Simulation summary

We ran r2SCAN on bismuth oxyselenide (space group I4/mmm, #139) (biaxially strained by +2.25% in the (001) plane, cell otherwise fixed) and found that its electron effective mass m* is 0.17 m₀. As measured, unstrained Bi2O2Se (body-centred tetragonal, I4/mmm) has an electron mass of 0.14 m_e (single crystal, in the basal plane, 10 K, ARPES). We ran r2SCAN on K2NiF4-type strontium orthotitanate (biaxially strained by -3% in the (001) plane, cell otherwise fixed) (remark: doubtful) and found that its electron effective mass m* is 0.60 m₀. We ran LDA on BNO4 (space group I-4, #82) and found that its electron effective mass m* is 1.38 m₀. We ran PBE on 2H-GeSi ((0001) biaxial strain, ε = -1.6%) and found that its electron effective mass m* is 0.26 m₀. We ran PBEsol on antifluorite lithium selenide (space group Fm-3m, #225) (-1.6% axial strain in the [001] direction) and found that its electron effective mass m* is 0.37 m₀. When cubic zinc(II) sulfide ((001) biaxial strain, ε = +1.6%) is calculated with rev-vdW-DF2, the electron effective mass m* is 0.16 m₀. When unstrained ZnS (zincblende, F-43m) is measured, the electron mass is 0.34 m_e (average mass at zone centre). When SrS (space group Fm-3m) (on the lattice of BaS) is calculated with revTPSS, the electron effective mass m* is 0.46 m₀. When C2SiZr (space group P3m1, #156) is calculated with PW91 (remark: doubtful), the electron effective mass m* is 0.25 m₀.